First-principles data

AlBN2 (P3m1), -3% biaxial strain in the (0001) plane, other dimensions held by HSE06@PBE -> computed E_g (direct) 6.048 eV
GeSi2 (P-3m1, No. 164) by DFT-PBE -> computed E_g (direct) 1.218 eV
SiGe (Cm) by GFN1-xTB (tight binding) -> computed E_g (direct) 0.668 eV
GeSi2O6 (C222, No. 21), pressurized to 9 GPa by DFT-HSE06 -> computed E_g (direct) 6.787 eV
WMoSe4 (P-6m2, No. 187), +1.5% isotropic strain within the (0001) plane by HSE06@PBE -> computed E_g (direct) 1.802 eV; vs experiment: unstrained WMoSe4 (alloy, P63/mmc): smallest direct gap 1.56 eV (optical absorption at room temperature)
ZB InP, uniaxial strain ∥ [001]: +0.8% by PBE0 -> computed E_g (direct) 1.972 eV; vs experiment: unstrained InP (F-43m): band gap 1.35 eV (300 K)
Nb2O5 (Pbam) by DFT (LDA) -> computed E_g (direct) 2.413 eV; vs experiment: Nb2O5 (orthorhombic T-phase, Pbam): band gap 3.42 eV (powder, UV-vis spectroscopy)
orthorhombic perovskite LaYO3, starting from the orthorhombic Pnma phase by DFT-PBE -> computed E_g (direct) 4.452 eV
delafossite AgInO2 (R-3m) by DFT-HSE06 -> computed E_g (direct) 2.523 eV; vs experiment: smallest direct gap 3.0 eV (3-layer polytype, powder, diffuse reflectance)
MoSi2 (P6222, No. 180), lattice parameters set to TaSi2 values by optB88-vdW (remark: doubtful: the gap is so narrow that the bands may be crossed or inverted) -> computed E_g (direct) 0.318 eV
Al2Ga6Te3Se3S2 (Pm), at 4.5 GPa by HSE06@PBE -> computed E_g (direct) 1.240 eV
KNbO3 (Amm2, No. 38) by SCAN -> computed E_g (direct) 3.063 eV
In8Se5S3 (Cm) by HSE06@PBE -> computed E_g (direct) 1.248 eV
Al6Sb5As (Pm, No. 6) by DFT-PBE -> computed E_g (direct) 0.803 eV
Sc5BN6 (P3m1, No. 156) by HSEsol -> computed E_g (direct) 3.011 eV
K2TaNbO6 (P4mm), +2% biaxial strain in the (001) plane, other dimensions held by GW (G₀W₀@PBE) -> computed E_g (direct) 3.385 eV
MgZnO2 (R-3m) by r2SCAN+D4 -> computed E_g (direct) 3.981 eV; vs experiment: MgZnO2 (alloy, P63mc): band gap 4.5 eV (film)
SnSi4C5 (P3m1, No. 156), -2.4% isotropic strain within the (0001) plane by DFT-HSE06 -> computed E_g (direct) 3.037 eV
Ge3Si3N8 (R3, No. 146), +1% isotropic strain within the (0001) plane by HSE06@PBE -> computed E_g (direct) 4.135 eV
Zn5Se4Te (I-4m2), -1% biaxial strain in the (100) plane by DFT-PBE -> computed E_g (direct) 0.903 eV
Li8TiO6 (P63cm, No. 185) by DFT-HSE06 -> computed E_g (direct) 6.115 eV
LaAlO3 (I4/mcm) by DFT-PBE -> computed E_g (direct) 3.678 eV; vs experiment: LaAlO3 (R-3c): band gap 5.6 eV (single crystal, optical measurement)
MgZn5O6 (C222, No. 21), uniaxial strain ∥ [001]: +1.5% by DFT-PBEsol -> computed E_g (direct) 0.982 eV
Zn3SeTe2 (I-4m2, No. 119) by PBE0@PBE -> computed E_g (direct) 2.691 eV